| formula | space group | system | functional | remark | result | expt. |
|---|---|---|---|---|---|---|
| wurtzite InSb | P63mc | (10-10) surface, 4.0 Å film | DFT-r2SCAN | - | calculated band gap 1.42 eV | bulk InSb (ZnS type, F-43m): band gap = 0.17 eV (298 K) |
| SnSSe | - | atomically thin sheet | DFT (LDA) | - | IP 6.40 eV | - |
| Ga2PAs | P3m1 | (11-20) surface, 3.9 Å film | DFT-PBEsol | - | IP 5.66 eV | - |
| B19 MoPt | - | (100) facet, 4.5 Å film | WC | - | average DOS within approximately ±0.2 eV of the Fermi level 1.248 states/eV per atom | - |
| InGa₂Al₂P₅ | Imm2 | - | DFT-PBEsol | - | K0 82 GPa | - |
| Pb4Te3S | Pm-3m | - | SevenNet-l3i5 (machine-learned potential) | doubtful: the cell and its end members may not have kept one structure | ΔE_mix vs. Fm-3m PbTe and Fm-3m PbS 55.69 meV/atom | - |
| Pd2Au | Immm | neutral Au vacancy, 27-atom cell | DFT-PBEsol | doubtful | average DOS within approximately ±0.4 eV of the Fermi level 1.136 states/eV per atom | - |
| Ga₃Al₂As₂P₃ | Cm | - | GFN1-xTB (tight binding) | - | K0 65 GPa | - |
| MgPb₂ | P-6m2 | (11-20) facet, 6.9 Å film | DFT (LDA) | doubtful: it includes the strain energy of another functional's geometry | surface formation energy 0.48 J m-2 | - |
| Y2O3 | - | (100) film, about 11 Å thick | DFT-r2SCAN | - | calculated band gap 4.04 eV | - |
| ZnSe | - | (110) facet, 11.9 Å film | PBE+D3 | - | electron affinity (EA) 3.98 eV | electron affinity = 4.12 eV ((110) face, photoemission ionisation energy minus band gap) |
| Pb2GeSi9C12 | P3m1 | - | DFT (LDA) | - | effective mass of electrons 0.54 m_0 | - |
| PbCdTe₂ | R-3m | (11-20) facet, 8.8 Å film | DFT-PBEsol | - | surface formation energy 0.30 J m-2 | - |
| BaMn₂As₂ | I4/mmm | - | DFT-PBEsol | - | largest local magnetic moment (spin contribution) 3.076 μB | ordered moment = 3.88 μB (tetragonal ThCr2Si2-type, for Mn, 10 K, neutron powder diffraction) |
| rock-salt BaSe | Fm-3m | (001) surface, 6.6 Å film | HSE06@PBE | - | calculated direct band gap 2.970 eV | bulk BaSe (NaCl type, Fm-3m): smallest direct gap = 3.66 eV (single crystal, 2 K, direct gap at X point) |
| TiNb₂MoN₄ | P-6m2 | - | DFT-r2SCAN | - | average DOS within approximately ±0.4 eV of the Fermi level 0.445 states/eV per atom | - |
| GeSiO4 | Cmmm | (010) surface, 12.4 Å film | PBE+D3 | - | electron affinity (EA) 5.67 eV | - |
| TaNb₂C₃ | P-3m1 | (10-10) facet, 10.9 Å film | DFT-PBEsol | - | surface formation energy 3.52 J m-2 | - |
| Cd2Zn3S5 | Cm | neutral S vacancy (site 5 of 5), 30-atom cell, from the pure elements | MACE-MPA-0 (machine-learned potential) | - | formation enthalpy 3.57 eV | - |
| HgZnO₂ | P3m1 | - | PBE0+D3(BJ) | - | calculated band gap 1.02 eV | - |
| Ta₃NbV₂N₆ | P3 | - | AM05 | doubtful: it includes the strain energy of another functional's geometry | ΔE_mix vs. P31m TaNbN₂ and P31m TaVN₂ 5.862 meV/atom | - |
| Li₄Zn₄As₃P | P-43m | - | DFT-PBE | doubtful | static εr 18.9 | - |
| BiRuO3 | R3c | Ge substituting for Bi, 1 in 6 | PET-OMAD-S (machine-learned potential) | - | substitutional energy 0.44 eV | - |
| chalcopyrite CdGeAs₂ | - | - | DFT-r2SCAN | - | atomic volume 25.3 Å^3/atom | - |
| NiAg2Cu3 | C2/m | (100) surface, 15.9 Å film | DFT-r2SCAN | - | average DOS within approximately ±0.2 eV of the Fermi level 0.446 states/eV per atom | - |
| In₂AlP₃ | Cc | (010) facet, 6.1 Å film | HSE06@PBE | - | calculated band gap 1.18 eV | - |
| KRbHfCl₆ | F-43m | - | DFT-r2SCAN | doubtful | reciprocal of the direction-averaged inverse hole effective mass 1.557 m_0 | - |
| Bi₂O₂S | I4/mmm | (100) facet, 3.8 Å film | DFT-PBEsol | - | surface formation energy 0.41 J m-2 | - |
| Ti₂GaAs₃ | P-6m2 | (11-20) facet, 7.2 Å film | DFT-r2SCAN | - | calculated band gap 0.00 eV | - |
| PdAuSn₈ | C222 | - | DFT-PBEsol | - | calculated band gap 0.00 eV | - |
| CdSnP₂ | R3m | (11-20) facet, 6.2 Å film | DFT-PBEsol | - | mean nearest-neighbour (NN) spacing 2.479 Å; film thickness measured between the outermost atomic centers 4.820 Å; closest atom–atom distance 2.417 Å | - |
| antiperovskite La₃InC | - | - | revPBE | - | average DOS within approximately ±0.4 eV of the Fermi level 0.723 states/eV per atom | - |